With GGA-PBEsol, we obtain for a Pb dopant on an In site (next to 3 As and 1 P) in ordered In₀.₅Ga₀.₅P₀.₅As₀.₅ (P3m1) (1-in-8 replacement) an a-axis lattice constant of 4.078 Å, a unit cell dimension c of 13.51 Å, a mean distance between the dopant and its 4 nearest neighbours of 2.681 Å and a change in average atomic volume of 1.191 %.
With GGA-PBEsol, we obtain for a (101)-oriented tetragonal GeO₂ surface (t_film = 7.3 Å) a computed E_g of 2.25 eV. As measured, bulk GeO2 (rutile, P42/mnm) has a band gap of 4.68 eV (10 K, optical absorption).
With GGA-PBEsol, we obtain for GeSi₂N₄ (Pm) an a-axis lattice constant of 7.760 Å, a lattice parameter b of 2.968 Å and a unit cell dimension c of 7.769 Å.
With LDA, we obtain for a sheet of MgHgI4 (P21/m) (1 layer) a computed E_g of 1.92 eV.
With GGA-PBE, we obtain for a (112̄0)-oriented Ge₂SiC surface (P3m1) (t_film = 5.4 Å) an electron work function of 4.96 eV.
Calculations on a (112̄0)-oriented ordered Mg₀.₂₅Cd₀.₇₅Se₀.₅Te₀.₅ surface (P3m1) (t_film = 11.3 Å) with GLLB-SC yield a computed E_g of 2.51 eV.
Calculations on a (110)-oriented MoHfN₂O₂ surface (C2/m) (t_film = 11.2 Å) with r2SCAN+rVV10 (remark: doubtful: the cells may differ in a second way, such as a distortion that only some of them made, so their differences needn't come from the stated change) yield a computed E_g of 1.73 eV.
With GGA-PBE, we obtain for a (100)-oriented surface of In-Sn compound InSn (C2/m) (t_film = 10.8 Å) an electron work function of 3.83 eV.
With WC, we obtain for a Sn dopant on a Ga site in In₂GaTe₃ (indium gallium telluride) (P3̄m1) (1-in-4 replacement) a density of states within about 0.4 eV of the Fermi energy of 0.465 states/eV per atom.
Calculations on a sheet of 4H-SnS2 (P63mc) (1 layer) with revPBE+D3(BJ) yield an energy of cleavage of 0.57 J/m^2.
Calculations on a neutral C interstitial in cubic ReO3 (Pm-3m) (32-atom cell, Re-rich) with GGA-PBEsol (remark: doubtful) yield an E_form of 3.11 eV.
With LDA, we obtain for a B dopant on a N site in HfMoN₂ (hafnium molybdenum nitride) (P6̄m2) (1-in-18 replacement) (remark: doubtful: it includes the strain energy of another functional's geometry) a ΔE_sub of 2.33 eV.
With GGA-PBE, we obtain for the (11-20) surface of δ-WN (P-6m2) (4.3 Å film) a mean NN distance of 2.114 Å, a z_max − z_min of the slab's atomic positions of 2.707 Å and a minimum distance between any two atoms of 2.088 Å.
With r²SCAN, we obtain for Cu₃AgO₂ (copper silver oxide) (R3̄m) a v_t (polycrystal) of 1.203 km/s and a θ_D from the mean sound velocity of 168.8 K.
Calculations on ScTaB₄ (scandium tantalum boride) (Pmmm) with GGA-PBE yield a density of states within about 0.4 eV of the Fermi energy of 0.116 states/eV per atom.
With MEAM (force field), we obtain for L12 CuPt3 (Pm-3m) a mixing enthalpy (reference states: Pt and Cu, both in space group Fm3̄m) of -139.2 meV/atom.